DFT results

With DFT-r2SCAN, we obtain for tetragonal HfZrTa4Nb4 [P4/m] a magnetization M of 0.00 μB/atom.

With DFT-PBEsol, we obtain for hexagonal ScW2C3 [P-6m2] a rigidity modulus of 207 GPa and a Young's modulus of 508 GPa.

Calculations on rhombohedral titanium(IV) oxide [R-3] with HSE06+D3 yield a V/N of 12.0 Å³ per atom. When TiO2 (P42/mnm) is measured, the volume is 10.41 Å³/atom (diffraction).

With r2SCAN+U, we obtain for rhombohedral ScMo(BO3)2 [R-3] a ρ of 4.25 g/cm^3 and an energy relative to competing phases of 0 meV/atom.

With DFT-r2SCAN, we obtain for cubic HfIr6InB [F-43m] a rigidity modulus of 141 GPa and a Young's modulus of 364 GPa.

With r2SCAN+rVV10, we obtain for trigonal PtGaSe3 [P-3m1] a formation enthalpy of -0.53 eV/atom.

With r2SCAN+U, we obtain for tetragonal Fe2PdF6 [P42/mnm] a largest atom-resolved magnetic moment of 3.45 μB, a magnetic polarization J of 0.00 T and an energy by which FM order is favored over the best competing order of -28 meV per magnetic atom.

With DFT-r2SCAN, we obtain for tetragonal NaLi3Ag2Sb2 [P-4m2] a rigidity modulus of 26 GPa and a Young's modulus of 65 GPa.